Simulation summary

Within HSE12, the AgBi₃O₄Br₂(110) surface (Amm2) (7.8 Å thick layer) is found to have an electron affinity χ of 2.92 eV.
the bismuth selenoiodide(010) surface (Pnma) (8.5 Å thick layer) was studied in DFT (LDA), where its electron affinity χ equals 4.26 eV. As measured, BiSeI (Pnma) has an electron affinity of 4.1 eV (film, UPS ionisation energy minus the measured optical gap).